Simulation summary

With GGA-PBEsol, we obtain for TlInCl₃ [R3, no. 146] (biaxial ε_∥ = +0.75%, (0001) plane) a volume per atom of 31.1 Å³/atom.
With EAM (force field), we obtain for Zr₄Au [I4/mmm, no. 139] a lowest optical-branch frequency at the BZ center (negative for an imaginary mode) of 57.65 cm^-1.
Calculations on Cd₂SnSiP₄ [I4̄, no. 82] with DFT-LDA yield an electron effective mass of 0.09 mₑ.
With r2SCAN meta-GGA, we obtain for Ca4Ag [I4/m] (remark: without LO-TO splitting) a top zone-centre optical mode of 168 cm^-1.
With MACE-MPA-0 (machine-learned potential), we obtain for B₃Al₃P₂Sb₄ [P3m1, no. 156] (remark: doubtful: it relaxed to a cell whose proportions differ from the given one's by over 8%) a volume per atom of 19.1 Å³/atom.
Calculations on YCuNiP₂ [I4̄m2, no. 119] (with the lattice vectors of CaCuNiP₂) with rSCAN yield an electronic density of states near the Fermi level (within about 0.2 eV) of 0.420 states/eV per atom.
Calculations on MgZn₂STeSe [C2, no. 5] with MGGAC yield a hole eff. mass (directional harmonic avg.) of 0.511 mₑ.
With HSE06 hybrid DFT, we obtain for CaFeOS [Cmc2₁, no. 36] a calculated bandgap energy of 2.74 eV. Measurements on CaFeOS (polar hexagonal layered, CaZnOS type, P63mc) find a band gap of 1.43 eV (powder, diffuse reflectance UV-visible spectroscopy).